Calculated properties

[GGA-PBEsol] tetragonal Sn2SSe (P4/mmm) (remark: without LO-TO splitting): highest optical phonon frequency at Γ = 99 cm⁻¹
[GW (G₀W₀@LDA)] trigonal Cs2PdC2 (P-3m1): computed direct band gap = 2.370 eV
[HSE06@PBE] tetragonal LaLuAl2O6 (P4/nbm): computed band gap = 5.3 eV
[r²SCAN] Ga5AlP6 (C222), -2.4% biaxial strain in the (001) plane: cell volume per atom = 20 Å³ per atom
[HSE] SbVTe4, free-standing 2D crystal (remark: doubtful: differences from other cells or methods may come from unequal k-meshes, smearings or other settings): total magnetic moment per atom = 0.2 μB per atom
[PBE+D3] fluorite-type Al2Cu (Fm-3m), under 5 GPa: cell volume per atom = 15 Å³ per atom [observed: Al2Cu (I4/mcm) at ambient pressure: volume = 14.96 Å³/atom (diffraction)]
[SCAN] hexagonal Na6SiSe (P-6m2) (remark: doubtful: it includes the strain energy of another functional's geometry): ΔE_f = -0.4 eV/atom
[r²SCAN] layered hexagonal AlN (P63/mmc), (10-10) plane strained biaxially by +1.5%: softest optical mode frequency at q = 0 (negative if unstable) = 152.6 cm⁻¹, mean clamped-ion dielectric constant = 4.343, polarization-averaged long-wavelength refractive index = 2.084 [observed: unstrained AlN (P63mc): electronic permittivity = 4.6, refractive index = 2.15 (infrared)]